First-principles data

crystal	space group	system	functional	remark	result	experimental value
Pd₅ZnZr	P4/mmm	-	SG4	-	elastic tensor component C44 81.46 GPa; Poisson's ratio from the Hill-averaged bulk and shear moduli 0.329; longitudinal wave speed cL in a polycrystal 4.864 km/s; polycrystalline shear wave velocity 2.454 km/s; Debye temperature ΘD from the average sound velocity 326.3 K	-
Cu₃V	Pmmn	-	OFR2	doubtful: it includes the strain energy of another functional's geometry	relative energy E_rel (reference: P4/mmm structure) 85.04 meV/atom	-
N₅Sc₄Zr	I4/m	in the Y₄ZrN₅ lattice	DFT (r2SCAN)	-	bulk modulus 83 GPa	-
In2GaP2As	Cm	-	evGW0@r²SCAN	-	calculated band gap Eg 1.26 eV	-
Al₃As₄B	Cm	in the Ga₃BAs₄ lattice	mTASK	-	calculated direct gap Eg,dir 1.851 eV	-
Ga7Bi3As2Sb2	R3m	-	DFT (PBEsol)	-	average DOS within approximately ±0.4 eV of the Fermi level 0.102 states/eV per atom	-
Li₃Zn	Fm3̄m	-	TM	-	average volume per atom 15.5 Å^3/atom	-
Ge6Si5C3	Cm	at 4 GPa	DFT (r2SCAN)	-	longest Si–neighbour distance in the first coordination sphere 2.325 angstrom; change in cell volume -3.273 %	-
AgCoTi₄	P4/mmm	-	DFT (LDA)	-	net magnetic moment μ 0.00 μB/atom	-
In4NP2As	P3m1	-	DFT (PBEsol)	-	calculated band gap Eg 0.00 eV	-
Ba₄Ge₉Sn₃	Cm	uniaxial strain ε = +1.6% along [001]	DFT (r2SCAN)	-	average volume per atom 26.9 Å^3/atom	-
NbTe2	P63/mmc	-	r²SCAN+rVV10	-	formation energy from the elements -0.52 eV atom⁻¹	-
CO2	P42/mnm	at 6 GPa	r²SCAN+rVV10	-	average volume per atom 10.6 Å^3/atom	CO2 (Pa-3) at ambient pressure: volume = 14.82 Å³/atom (150 K, diffraction)
CdHfPd₂	Fm3̄m	-	SevenNet-0 (machine-learned potential)	-	elastic tensor component C11 127.9 GPa; elastic tensor component C12 138.9 GPa; elastic tensor component C44 42.70 GPa	-
Ge₅O₁₆Si₃	P1	external pressure of 3 GPa	SevenNet-0 (machine-learned potential)	-	average volume per atom 12.5 Å^3/atom	-
N₄Sc₂Zr₃	P3̄m1	-	SevenNet-0 (machine-learned potential)	-	average volume per atom 13.3 Å^3/atom	-
1T-vanadium(IV) telluride	-	+1.5% (0001) biaxial strain	r²SCAN+rVV10	-	net magnetic moment μ 0.44 μB/atom	-
Hf4Ru5In	P4/mmm	-	MACE-MPA-0 (machine-learned potential)	-	Voigt–Reuss–Hill shear modulus 94.43 GPa; E_VRH 242.5 GPa; elastic tensor component C11 346.9 GPa; elastic tensor component C12 120.3 GPa; elastic tensor component C13 108.6 GPa; elastic tensor component C33 318.4 GPa	-
Rh₄ScZnZr₂	R3̄m	-	TM	doubtful: it includes the strain energy of another functional's geometry	formation energy from the elements -0.80 eV atom⁻¹	-
Cs4RbAuO2Se	P4/mmm	-	SevenNet-l3i5 (machine-learned potential)	without LO-TO splitting	highest optical phonon frequency at Γ 522 1/cm	-
FeNiCo16	C2/m	-	MACE-MPA-0 (machine-learned potential)	-	lowest zone-centre optic mode frequency (negative when imaginary) 118.4 1/cm	-
CdCuSe₄Ti	I4̄	-	TM	-	formation energy from the elements -0.44 eV atom⁻¹	-
Al₄CoFeIr₄Ni₂Zr₄	I4̄2m	+4.5% (001) biaxial strain	BEEF-vdW	-	average DOS within approximately ±0.4 eV of the Fermi level 0.538 states/eV per atom; spin polarization near the Fermi level 12.52 %	-
PtCo4In	P-6m2	-	DFT (r2SCAN)	-	net magnetic moment μ 1.21 μB/atom	-
AlC₂InV₄	P6̄m2	-	DFT (LDA)	-	formation energy from the elements -0.51 eV atom⁻¹	-
C₂HfSi	R3m	uniaxial strain ε = +0.75% along [0001]	DFT (r2SCAN)	-	average volume per atom 13.1 Å^3/atom	-
Ni₅Ta	P6̄2m	-	rSCAN	-	average DOS within approximately ±0.2 eV of the Fermi level 0.758 states/eV per atom	-
Ge₂RuTa₂	P4/mbm	-	DFT (PBEsol)	without LO-TO splitting	highest optical phonon frequency at Γ 334 1/cm	-
AsBa₂BiCu₂	Pmma	-	PET-MAD-S 1.6 (machine-learned potential)	-	average volume per atom 28.0 Å^3/atom	-
CdF₄Pb	P4/mmm	external pressure of 5 GPa	DFT (r2SCAN)	-	average volume per atom 14.4 Å^3/atom	-
Ba₂NbO₄	I4/mmm	-	DFT (LDA)	-	calculated band gap Eg 0.00 eV	-
MgN₂Ti	I4̄2d	-	DFT (r2SCAN)	-	bulk modulus 153 GPa	-